With HSE06, we obtain for the (100) face of GaAl2AsSb2 (I-4m2) (6.4 Å thin film) a theoretical E_g (direct) of 1.001 eV.
With mTASK, we obtain for the (100) surface of IrSnSe (P21/c) (11.8 Å film) a theoretical E_g (direct) of 0.524 eV.
With HSEsol, we obtain for the (001) face of potassium monouranate (I4/mmm) (19.8 Å thin film) a theoretical E_g (direct) of 4.102 eV.
Calculations on the (001) face of gold aluminum sulfide AuAlS2 (C2/c) (8.8 Å thin film) with HSE06 yield a theoretical E_g (direct) of 2.905 eV.
Calculations on the (11-20) face of ordered AlP0.5Sb0.5 (R3m) (4.1 Å thin film) with HSEsol yield a theoretical E_g (direct) of 2.437 eV.
Calculations on the (100) face of monoclinic hafnium dioxide (10.0 Å thin film) with HSE06 yield a theoretical E_g (direct) of 5.296 eV. In the lab, bulk HfO2 (monoclinic, P21/c) shows a smallest direct gap of 5.61 eV (powder, 300 K, diffuse reflectance).
With HSE06+D3(BJ), we obtain for a two-dimensional crystal of CuAsSe2 (Pnma) (1-layer) a theoretical E_g (direct) of 0.502 eV.
Calculations on the (0001) surface of Li3As (P63/mmc) (3.9 Å film) with GW (G₀W₀@r²SCAN) yield a theoretical E_g (direct) of 2.636 eV.